Simulation summary

According to DFT (PBE), tetragonal silicon(IV) sulfide(110) surface in I-42d (13.4 Å film) has an ionization potential of 6.77 eV.
At the DFT (PBEsol) level, aluminium nitride(110) surface in F-43m (9.3 Å film) shows an ionization potential of 5.74 eV. Experiment gives AlN (P63mc) an ionisation energy of 9.5 eV (air-exposed epitaxial film, unchanged after sputter and anneal, synchrotron ARUPS).
At the DFT-LDA level, a sheet of alpha-GeSe in Pnma (2 layers) shows an ionization potential of 4.77 eV. Experiment gives GeSe (orthorhombic layered, Pnma) an ionisation energy of 5.48 eV (XPS).
At the PBE+D3(BJ) level, a sheet of 3R-MoSSe in R3m (4 layers) (remark: doubtful) shows an ionization potential of 5.72 eV.
According to HSE06 hybrid DFT, antifluorite lithium sulphide(110) surface in Fm-3m (8.1 Å film) has an ionization potential of 6.11 eV.
At the HSE06@PBE level, a nanosheet of InGaS<sub>2</sub> in P-3m1 (2 layers) shows an ionization potential of 6.71 eV.
According to DFT (PBEsol), MgCdZnTe<sub>3</sub>(10-10) surface in P6<sub>3</sub>mc (3.9 Å film) has an ionization potential of 5.40 eV.
At the DFT-LDA level, a sheet of SnGe2S3Se3 in P31m (2 layers) (remark: doubtful) shows an ionization potential of 5.85 eV.
At the r2SCAN meta-GGA level, the (11-20) surface of wurtzite InSb in P63mc (4.6 Å film) shows an ionization potential of 5.23 eV. Experiment gives InSb (F-43m) an ionisation energy of 4.8 eV (photoemission threshold).
At the DFT (PBEsol) level, ScInO<sub>3</sub>(11-20) surface in R3c (10.8 Å film) shows an ionization potential of 6.63 eV.
At the PBE+D3(BJ) level, SnSiO<sub>4</sub>(100) surface in Pmn2<sub>1</sub> (5.9 Å film) shows an ionization potential of 7.28 eV.
At the DFT (PBE) level, CdZnTe<sub>2</sub>(11-20) surface in P3m1 (6.6 Å film) shows an ionization potential of 5.46 eV.
According to r2SCAN meta-GGA, the (101) surface of Ge in I4/mmm (10.3 Å film, hydrogen-capped) has an ionization potential of 4.48 eV.
According to HSE06@PBE, a nanosheet of tungsten sulfide selenide (remark: doubtful) has an ionization potential of 5.63 eV.
According to PBE+D3(BJ), AgAlSSe(010) surface in Cc (8.3 Å film) has an ionization potential of 5.74 eV.
At the DFT (PBEsol) level, hafnium titanate(001) surface in P2/c (5.1 Å film) shows an ionization potential of 6.10 eV.
According to PBE+D3(BJ), a nanosheet of Sb<sub>2</sub>Se<sub>2</sub>Te in R3m (2 layers) (remark: doubtful) has an ionization potential of 5.40 eV.
According to r²SCAN+rVV10, a nanosheet of BiSbTe<sub>3</sub> in R3m (3 layers) (remark: doubtful) has an ionization potential of 4.92 eV.
At the HSE06@PBE level, GaAlBAs<sub>3</sub>(11-20) surface in P3m1 (9.6 Å film) shows an ionization potential of 5.32 eV.
According to HSE06@PBE, the (11-20) surface of MgZnSSe in P3m1 (10.1 Å film) has an ionization potential of 6.74 eV.
According to DFT (PBEsol), the (0001) surface of InGaO3 in R-3 (4.7 Å film) has an ionization potential of 5.34 eV.
According to DFT-LDA, 4H-carborundum(10-10) surface (5.3 Å film, hydrogen-capped) has an ionization potential of 5.28 eV.
According to DFT (PBE), CaMoS<sub>2</sub>Cl(100) surface in I-4m2 (7.6 Å film) has an ionization potential of 5.11 eV.
At the PBE0@PBE level, a nanosheet of Mo<sub>3</sub>S<sub>4</sub>Se<sub>2</sub> (remark: doubtful) shows an ionization potential of 5.95 eV.
According to PBE+D4, BaAl<sub>2</sub>Te<sub>4</sub>(100) surface in I422 (16.9 Å film) has an ionization potential of 5.37 eV.
At the DFT (PBEsol) level, zincblende gallium(III) nitride(110) surface (4.8 Å film) shows an ionization potential of 5.63 eV. As measured, GaN (P63mc) has an ionisation energy of 7.5 eV (p-type; sum of electron affinity and band gap).
At the DFT (PBE) level, InAl<sub>2</sub>P<sub>2</sub>As(100) surface in Imm2 (8.0 Å film) shows an ionization potential of 5.33 eV.
At the HSE06 hybrid DFT level, a nanosheet of In<sub>4</sub>Te<sub>2</sub>SeS (remark: doubtful) shows an ionization potential of 5.60 eV.
According to HSE06@PBE, rocksalt sodium fluoride(001) surface in Fm-3m (6.9 Å film) has an ionization potential of 8.61 eV.
At the r2SCAN meta-GGA level, zincblende gallium(III) phosphide(110) surface in F-43m (5.8 Å film) shows an ionization potential of 5.68 eV. As measured, it has an ionisation energy of 6.01 eV ((110) face).
According to DFT (PBE), a nanosheet of MoW<sub>2</sub>S<sub>6</sub> has an ionization potential of 5.66 eV.
According to PBE+D3, InGaPAs(010) surface in Cm (6.2 Å film) has an ionization potential of 5.41 eV.